DFT results

1. silver gallium iodide (AgGaI4) (I-4): r²SCAN volume 41.2 Å³/atom
2. lutetium nickel arsenide (LuNiAs) (P63/mmc), spin polarization neglected: r²SCAN volume 17.2 Å³/atom
3. gadolinium iron titanium oxide (GdFeTiO5) (Pbam): r2SCAN+U volume 11.7 Å³/atom
4. cesium thorium bromide (Cs2ThBr6) (Fm-3m): r2SCAN+rVV10 volume 38.2 Å³/atom
5. intermetallic TiRhAl (Pnma), spin polarization neglected: r²SCAN volume 14.6 Å³/atom
6. CsCrS2 (P-1): r²SCAN volume 30.9 Å³/atom
7. potassium barium tantalum oxide (KBaTa2O6) (Fm-3m): r²SCAN volume 13.2 Å³/atom
8. intermetallic Y2RhPd (Fm-3m): r²SCAN volume 20.6 Å³/atom
9. lithium tungsten oxide (Li2WO4) (I4/mmm): HSE volume 10.5 Å³/atom [experimental value: Li2WO4 (C2/c): volume = 10.36 Å³/atom (diffraction)]
10. intermetallic TbCoGa (Pnma): GGA-PBE volume 17.8 Å³/atom
11. triclinic TlSbS2: r2SCAN+rVV10 volume 26.7 Å³/atom [experimental value: volume = 26.66 Å³/atom (diffraction)]
12. Rb2HgO2 (I4/mmm): r2SCAN+rVV10 volume 23.6 Å³/atom [experimental value: volume = 24.39 Å³/atom (diffraction)]
13. EuSiF6 (P-31c): r²SCAN volume 14.5 Å³/atom
14. potassium uranium technetium oxide (K2UTcO6) (Fm-3m): r²SCAN volume 13.7 Å³/atom
15. LaNiBe3 (I4mm): GGA-PBE volume 14.5 Å³/atom
16. Na2SrAl4Si4O16 (Iba2): r²SCAN volume 12.9 Å³/atom [experimental value: volume = 12.84 Å³/atom (diffraction)]
17. strontium platinum boride (SrPt4B4) (I4/m): r²SCAN volume 13.8 Å³/atom
18. BaCu (P63/mmc): r2SCAN+rVV10 volume 34.8 Å³/atom
19. lithium cadmium titanium oxide (Li2CdTi3O8) (R-3m): r²SCAN volume 11.7 Å³/atom
20. intermetallic HfRhIn (F-43m): r²SCAN volume 21.1 Å³/atom
21. Sr2ZnO2Cl2 (I4/mmm): HSE volume 18.2 Å³/atom
22. Na2AgYCl6 (R-3): r²SCAN volume 26.0 Å³/atom
23. strontium nickel nitride (SrNiN) (Pnma): r2SCAN+rVV10 volume 17.6 Å³/atom
24. Y2PF2 (R-3m): r2SCAN+rVV10 volume 17.8 Å³/atom